According to r²SCAN, rhombohedral Zr₁₁Hg₄N₁₀ [R3̄m] has a density of 9.15 g/cm³, an energy above competing phases of 25 meV/atom, a cohesive energy of 6.06 eV/atom and a states at Fermi level of 0.34 per eV per atom.

In experiments on Ti3SiC2 (P63/mmc), the volume is 11.89 Å³/atom (diffraction). According to r²SCAN, hexagonal Ti₃SiC₂ [P6₃/mmc] has a volume of 12.0 Å³ per atom.

At the r2SCAN+rVV10 level, CsCaSb [P4/nmm] shows a density of 3.83 g/cm³, an energy above competing phases of -98 meV/atom and a cohesive energy of 2.96 eV/atom.

According to r²SCAN, cubic GdLiK₂H₆ [Fm3̄m] has a volume of 15.9 Å³ per atom.

According to r²SCAN, monoclinic AlScSe₃ [C2/m] has a volume of 24.5 Å³ per atom.

According to r²SCAN, La2B12H [P4/mmm] has a volume of 9.8 Å³ per atom.

According to full matrix elements in PBEsol, on HSE06's bands, orthorhombic GaIn₂N₃ [Cmc2₁] (carriers: electrons) has an electron mobility from full matrix elements of 3600 cm²/(V s).

At the the study of adsorption in HSE06+D4 (starting from r2SCAN's structures) level, the (001) tetragonal Au₂Cu₄Te surface [P4/nmm] shows an adsorption energy of H by HSE06+D4 of 1.06 eV, an adsorption energy of CO by HSE06+D4 of -0.71 eV and an adsorption energy of H less that of CO by HSE06+D4 of 1.77 eV.

At the B3LYP level, triclinic Al₁₁Cu₁₂TlTe₁₂S₁₂ [P1] shows a theoretical band gap with spin-orbit coupling of 1.09 eV, a density of 4.54 g/cm³ and an energy above competing phases of 86 meV/atom.

According to HSE, monoclinic SrB₂O₄ [P2₁/c] has a theoretical least direct gap of 8.22 eV.

At the HSE level, kirchhoffite (CsSi₂BO₆) shows a theoretical band gap of 7.17 eV.

As measured, BaBi4Ti4O15 (bismuth layer structure) has a density of 7.473 g/cm³ (theoretical (X-ray) density). According to r2SCAN+U, BaBi4Ti4O15 [Cmc21] has a density of 7.44 g/cm³ and an energy above competing phases of 13 meV/atom.

According to r²SCAN, a neutral vacancy on the O sublattice in tetragonal Ti₂MnYO₆ [P4₂/nmc] (at the O-rich extreme) has a formation energy of 5.99 eV.

According to r2SCAN+rVV10, the (111) surface of Pt9Ge2As6 [Fm-3m] has a work function of 4.66 eV.

According to r²SCAN, orthorhombic FeTiGe [Pnma] has a shear modulus of 79 GPa and a Young's modulus of 199 GPa.

At the r2SCAN+rVV10 level, Na3Pt [P63/mmc] shows a formation energy of -0.03 eV per atom.